KAg₃ZrSe₂S₂ in #35, +1% (001) biaxial strain
functional: hybrid DFT (HSE06)
calculated band gap: 2.2 eV

InAu₂SnBi in #12
functional: hybrid DFT (HSE06)
calculated band gap: 0.0 eV

IrPt5 in C2/m, at 16 GPa
functional: r²SCAN+SOC
calculated band gap: 0.0 eV

TiFeCoAl in F-43m
functional: DFT (r2SCAN)
calculated band gap: 0.4 eV

IrPt₂Ge₄ in #12
functional: DFT (PBEsol)
calculated band gap: 0.0 eV

AgTiSnS4 in Imma, +1% uniaxial strain along [001]
functional: DFT (PBEsol)
calculated band gap: 0.0 eV

V4AuAlSi2 in P-6m2
functional: hybrid DFT (HSE06)
calculated band gap: 0.0 eV

Pd2Sb in Cmc21
functional: optB88-vdW
calculated band gap: 0.0 eV

Nb2AlC MAX phase in P63/mmc, +3.6% uniaxial strain along [11-20], other dimensions held
functional: PBEsol+DMFT
calculated band gap: 0.0 eV
expt.: unstrained Nb2AlC (MAX phase, P63/mmc): band gap = 0 eV (a metal, no gap)

strontium hafnate in #63
functional: rSCAN
calculated band gap: 4.6 eV
expt.: SrHfO3 (cubic perovskite, Pm-3m): band gap = 6.1 eV

SrPb₃Zr₂S₄Te₄ in #38
functional: hybrid DFT (HSE06)
calculated band gap: 0.8 eV

WCo₂Zn in #123
functional: hybrid DFT (HSE06)
calculated band gap: 0.0 eV

In₂Ga₂Al₂AsN₅ in #5
functional: DFT (r2SCAN)
calculated band gap: 0.2 eV

Zr₃CrSe₈ in #164
functional: TM
calculated band gap: 0.0 eV

K₂SeCl₄I₂ in #139
functional: DFT (PBEsol)
calculated band gap: 1.4 eV

PbZn3S3Te in R3m
functional: r²SCANh
calculated band gap: 1.0 eV

Cd₆S₂SeTe₃ in #156
functional: DFT (PBEsol)
remark: doubtful: the gap is so narrow that the bands may be crossed or inverted
calculated band gap: 0.1 eV

C₆H₁₄N₂Te₁₀ in #2, -0.8% strain applied along the [100] axis
functional: HISS+SOC
calculated band gap: 1.4 eV

LiTiRhSn in #216
functional: DD-r²SCANH
calculated band gap: 1.5 eV

Hf₄NbMoN₆ in #38
functional: hybrid DFT (HSE06)
calculated band gap: 0.0 eV

YNbIr₂Sb₂ in #31
functional: mBEEF
calculated band gap: 0.7 eV

Cu₄I₃Cl in #215
functional: B3PW91
remark: doubtful: differences from other cells or methods may come from unequal k-meshes, smearings or other settings
calculated band gap: 2.6 eV

SnGe₄Si₇ in #8, -1% (010) biaxial strain
functional: DFT (PBEsol)
remark: doubtful: the gap is so narrow that the bands may be crossed or inverted
calculated band gap: 0.1 eV

calcium indate in #139
functional: DSH
calculated band gap: 2.7 eV
expt.: CaIn2O4 (orthorhombic, Pnma): band gap = 3.88 eV (powder, diffuse reflectance)

VCl3 in R-3
functional: rev-vdW-DF2
calculated band gap: 0.0 eV
expt.: VCl3 (R-3): band gap = 2.08 eV (film, 1 layer, 4.3 K, scanning tunnelling spectroscopy)

C₂₂H₈NiO₆S₁₂ in #14, at p = 1.5 GPa
functional: MGGAC
calculated band gap: 0.6 eV

Ti₇Sn in #139, in the V₇Sn lattice
functional: hybrid DFT (HSE06)
calculated band gap: 0.0 eV

NiNb₂S₄Se₂ in #12
functional: HISS
calculated band gap: 0.0 eV

C₆F₆ in #14
functional: DD-RSH-CAM
calculated band gap: 7.7 eV
expt.: C6F6 (fluorographene): optical gap = 3.1 eV (fluorinated graphene paper, approximate, optical transmission)

InGa₄P₃Sb₂ in #44
functional: hybrid DFT (HSE06)
calculated band gap: 0.8 eV

CaCdNb₄O₁₂ in #12, -1% strain applied along the [010] axis
functional: hybrid DFT (HSE06)
calculated band gap: 4.9 eV

Sc₂CF₂ in #166, shear strain of +1.5% between the [11-20] and [0001] directions
functional: GLLB-SC
calculated band gap: 2.2 eV